DFT results

[DD-r2SCANH] Na2BrCl [Cmmm, No. 65]: computed Eg^dir = 8.128 eV
[GLLB-SC] GaSF [R3m], at 6 GPa: computed Eg^dir = 5.587 eV
[PBE0] calcium zinc oxide (CaZn7O8) [P3m1, No. 156], biaxial ε∥ = +0.75%, (10-10) plane: computed Eg^dir = 3.467 eV
[GLLB-SC] Al2PAs [P-4m2, No. 115], biaxial ε∥ = -1%, (110) plane: computed Eg^dir = 2.423 eV
[hybrid DFT (HSE06)] magnesium mercury zinc telluride (Mg4HgZnTe6) [P3m1, No. 156]: computed Eg^dir = 1.512 eV
[GW (G₀W₀@PBEsol)] barium zirconium oxide (BaZrO3) [P63/mmc, No. 194]: computed Eg^dir = 4.722 eV; vs lab value: BaZrO3 (cubic perovskite, Pm-3m): smallest direct gap 5.3 eV (Γ-Γ)
[RS-DDH] BaSiN2 [I-42d], +0.8% biaxial strain in the (110) plane: computed Eg^dir = 3.887 eV; vs lab value: unstrained BaSiN2 (Cmce): optical gap 4.1 eV (roughly, at an unstated temperature)
[r2SCANh] RbCd4P2As [R-3m], +0.5% biaxial strain in the (0001) plane: computed Eg^dir = 0.690 eV, strain energy = 0.461 meV/atom, ⟨σ∥⟩ (tension positive) = 0.565 GPa
[hybrid DFT (HSE06)] Al5PAsSb3 [Imm2, No. 44], at 1 GPa: computed Eg^dir = 1.554 eV
[hybrid DFT (HSE06)] Cs5K3S2Se2 [Cm, No. 8], [100] axis strained uniaxially by -1.2%: computed Eg^dir = 2.879 eV
[HSE06+D3] AlFBrI [R3m, No. 160], in the ScFBrI lattice: computed Eg^dir = 2.197 eV
[DFT (r2SCAN)] lead sulfide (PbS2) [Pnnm, No. 58]: computed Eg^dir = 1.187 eV
[DD-r2SCANH] CN [Pnnm], +1% biaxial strain in the (010) plane, other dimensions held: computed Eg^dir = 6.229 eV
[WC] Cs2AgBiBr6 double perovskite, biaxial ε∥ = +1.5%, (001) plane: computed Eg^dir = 2.193 eV; vs lab value: Cs2AgBiBr6 (Fm-3m): smallest direct gap 2.5 eV (film, optical absorption)
[M08-SO] AlIn3N2PAs [P1, No. 1], -3% strain along [001], no Poisson relaxation: computed Eg^dir = 3.151 eV
[hybrid DFT (HSE06)] 1:2 ordered perovskite Ba3MgTa2O9: computed Eg^dir = 5.110 eV
[HLE17] potassium tin phosphide (KSnP) [R3m, No. 160]: computed Eg^dir = 1.366 eV
[hybrid DFT (HSE06)] MgAg2GeS4 [I-4, No. 82]: computed Eg^dir = 2.466 eV
[hybrid DFT (HSE06)] CsCaN3O6 [R3]: computed Eg^dir = 4.825 eV
[rev-vdW-DF2] cesium potassium bromide (CsK2Br3) [Immm, No. 71], at 4 GPa: computed Eg^dir = 4.517 eV
[hybrid DFT (HSE06)] calcium molybdenum oxide (Ca2MoO5) [C2, No. 5], at 6 GPa: computed Eg^dir = 4.695 eV
[AM05] Ba2Nb2O7 [C2/m]: computed Eg^dir = 4.557 eV
[hybrid DFT (HSE06)] KBa2SbO [P4/mmm]: computed Eg^dir = 0.863 eV
[M11] calcium tin sulfide (Ca2SnS3) [P-3m1, No. 164]: computed Eg^dir = 6.413 eV
[hybrid DFT (HSE06)] Cu2InGaSe4 [I-4]: computed Eg^dir = 1.076 eV
[hybrid DFT (HSE06)] Mg4TeSe3 [Pm-3m], +2% biaxial strain in the (111) plane: computed Eg^dir = 1.765 eV, strain energy = 6.841 meV/atom, ⟨σ∥⟩ (tension positive) = 2.426 GPa
[hybrid DFT (HSE06)] MgMoN2 [P63/mmc], +4.5% biaxial strain in the (10-10) plane: computed Eg^dir = 2.262 eV, strain energy = 66.34 meV/atom, ⟨σ∥⟩ (tension positive) = 22.84 GPa
[DFT (PBEsol)] Cd2Be2STe3 [P3m1]: computed Eg^dir = 0.421 eV
[TASK] LiIBr2 [P63/mmc, No. 194], [1-100] axis strained uniaxially by -1%: computed Eg^dir = 1.421 eV
[PBEsol+D3(BJ)] ZnAlAsSe [R3m, No. 160]: computed Eg^dir = 1.450 eV
[hybrid DFT (HSE06)] lanthanum molybdenum nitride (LaMoN3) [Pmc21, No. 26]: computed Eg^dir = 2.308 eV
[DFT (PBEsol)] hexagonal Y2O2S [P-3m1, No. 164]: computed Eg^dir = 3.249 eV